First-principles data

| Compound | Symmetry | Case | Method | Remark | Result | expt. |
|---|---|---|---|---|---|---|
| Sn₃Se₄S₂ | - | two-dimensional structure, ΔL/L_0 = +2% along the in-plane direction orthogonal to a shortest lattice vector, other dimensions clamped | GGA-PBE | - | hole mass (harmonic mean over directions) 0.470 m_e; energy relative to the unstrained cell 3.041 meV/atom; uniaxial stress, positive in tension 1.153 N/m | - |
| ordered Sn₀.₂₅Ge₀.₂₅Si₀.₅O₂ | Pmmm | [100]–[001] shear strain: +1.5% | RPBE | - | hole mass (harmonic mean over directions) 1.579 m_e | - |
| SrPbTi₂O₆ | P4/mmm | - | r²SCAN | doubtful | hole mass (harmonic mean over directions) 1.409 m_e | - |
| c-BN | - | - | GGA-PBE | - | hole mass (harmonic mean over directions) 0.511 m_e | - |
| SnSi11 | R3 | - | r²SCAN | - | hole mass (harmonic mean over directions) 0.247 m_e; shear modulus (Hill average) 62.33 GPa; Young's modulus (Hill average) 151.9 GPa; elastic constant C11 183.1 GPa; elastic constant C12 49.77 GPa | - |
| 3C-GaP | - | - | TASK | - | hole mass (harmonic mean over directions) 0.244 m_e | hole mass = 0.6 m_e (single value) |
| NaScF4 | P-6 | +1% biaxial strain in the (11-20) plane | r²SCAN | doubtful | hole mass (harmonic mean over directions) 5.963 m_e | - |
| WZ InP | - | - | GGA-PBE | - | hole mass (harmonic mean over directions) 0.125 m_e | InP (P63mc): hole mass = 0.81 m_e (nanostructure, along c, magneto-photoluminescence up to 29 T) |
| Ga2Al3Sb5 | I-4m2 | at 6 GPa | TPSS | - | hole mass (harmonic mean over directions) 0.182 m_e | - |
| CaCd2As2 | P-3m1 | -1% biaxial strain in the (0001) plane | GGA-PBE | doubtful: the gap is so narrow that the bands may be inverted | hole mass (harmonic mean over directions) 0.061 m_e | - |
| AlBN₂ | P3m1 | (0001) plane strained biaxially by -3% | GLLB-SC | - | hole mass (harmonic mean over directions) 1.069 m_e | - |
| MgPb₂S₂Se | Imm2 | - | GGA-PBE | - | hole mass (harmonic mean over directions) 0.344 m_e | - |
| Hg₂ZnTe₃ | C2 | - | LDA | doubtful | hole mass (harmonic mean over directions) 0.495 m_e | - |
| HfPtS₄ | P2/m | ε_[001] = -4.5%, uniaxial | LDA | - | hole mass (harmonic mean over directions) 0.489 m_e; energy relative to the unstrained cell 12.60 meV/atom; uniaxial stress, positive in tension -4.620 GPa | - |
| YGaAl₂N₄ | C2/m | ε_[100] = +1%, uniaxial | GGA-PBEsol | - | hole mass (harmonic mean over directions) 0.456 m_e; energy relative to the unstrained cell 1.238 meV/atom; uniaxial stress, positive in tension 4.029 GPa | - |
| ordered Hf₀.₂₅Zr₀.₂₅Ti₀.₅O₂ | Pm | [100]–[010] shear strain: +3% | GGA-PBE | doubtful | hole mass (harmonic mean over directions) 5.804 m_e | - |